PBE run on CdGeAs2 (Amm2) finished: N(E) within ~0.4 eV of EF = 0.288 states/eV per atom, energy relative to the ordered I-42d structure = 84.05 meV atom⁻¹
PBEsol run on Pt2GeSi (Pmn21, No. 31), -1% biaxial strain parallel to (010) finished: length of lattice vector a = 3.590 angstrom, unit cell dimension b = 5.781 angstrom, cell length c = 5.941 angstrom, density = 13.22 g/cc, mean distance to the closest neighbouring atom = 2.464 angstrom, shortest center-to-vertex distance in the Pt coordination polyhedron = 2.423 angstrom
MACE-MPA-0 (machine-learned potential) run on YbSi (Cmcm), +1.6% uniaxial strain along [100] finished: atomic volume = 23.0 Å³/atom
PBEsol run on Hg2Zn2S3Se (P3m1, No. 156), in the Cd2Zn2S3Se lattice finished: calculated Eg = 0.00 eV
PBEsol run on In2SbCl (R-3m, No. 166) finished: atomic volume = 28.5 Å³/atom
PBE run on CaTe2 (Pa-3) finished: bulk modulus K = 29 GPa
PBE run on WMo3S6Se2 (P3m1), +3% biaxial strain in the (0001) plane (remark: doubtful: the smearing may have much effect on the result) finished: calculated Eg = 0.00 eV
PET-OMat-S (machine-learned potential) run on Ga3AlN4 (P3m1), +2% uniaxial strain along [0001] finished: atomic volume = 11.6 Å³/atom
rev-vdW-DF2 run on potassium arsenite (R-3m, No. 166) finished: atomic volume = 14.4 Å³/atom; vs lab value: KAsO2 (Pbcm): volume 18.03 Å³/atom (diffraction)
PBE run on TiFeCoCu (P4mm, No. 99) finished: net spin moment = 0.68 μB/atom
r2SCAN run on InGaO3 (Cm) finished: atomic volume = 11.9 Å³/atom; vs lab value: InGaO3 (P63/mmc): volume 11.42 Å³/atom (diffraction)
PBEsol run on Zr2PbSiO8 (I-4, No. 82) finished: effective mass of electrons = 0.81 m_0
PET-OMAD-S (machine-learned potential) run on Nb2CN (P4/nmm, No. 129) finished: atomic volume = 10.8 Å³/atom
PBEsol run on ScGaAlN3 (P3m1, No. 156) finished: atomic volume = 12.0 Å³/atom
PBEsol run on Cu2HOI (Pnma, No. 62) finished: bulk modulus K = 32 GPa
PET-OMat-S (machine-learned potential) run on TaNbWSi6 (P2, No. 3) finished: bulk modulus K = 191 GPa
PBE+D3(BJ) run on In4TeSe2S (R3m, No. 160) (remark: doubtful: the gap is so narrow that the bands may be inverted) finished: effective mass of electrons = 0.07 m_0
LDA run on Sc2Sb2Se3Te3 (R3m, No. 160) finished: atomic volume = 26.5 Å³/atom
PBEsol run on InMnBr3 (R3m, No. 160) (remark: not the ground state) finished: single-crystal elastic constant C44 = 11.86 GPa, largest local magnetic moment (spin contribution) = 4.300 μ_B, polycrystalline Poisson's ratio ν (Hill average) = 0.311, polycrystalline P-wave velocity = 3.074 km/s, transverse sound velocity vt of the polycrystalline aggregate = 1.610 km/s, Debye temperature from elastic wave velocities = 174.4 K
PBEsol run on B1 lead sulfide finished: length of lattice vector a = 5.901 angstrom, density = 7.736 g/cc, mean distance to the closest neighbouring atom = 2.950 angstrom; vs lab value: a = 5.936 Å (galena), density 7.61 g/cm³ (298 K)
HSE06 run on InGa2PAs2 (P3m1, No. 156), uniaxial strain ∥ [11-20]: +3% (remark: doubtful: the step to a band edge, which was taken from another method's bands, may not hold here) finished: calculated direct gap Eg,dir = 0.295 eV
LDA run on ZnZr2 (I4/mmm, No. 139) finished: N(E) within ~0.2 eV of EF = 1.118 states/eV per atom, mean Fermi velocity ⟨vF⟩ = 3.212 10⁵ m/s
r²SCAN+D3(BJ)-ATM run on ScSbTe2Se, two-dimensional (2D) nanosheet (remark: doubtful) finished: electron affinity = 4.65 eV
GFN1-xTB (tight binding) run on SiGe3C4 (P-43m, No. 215), -1.5% biaxial strain parallel to (111) finished: E_strained − E_unstrained = 7.127 meV atom⁻¹, average in-plane stress (tensile positive) = -6.479 GPa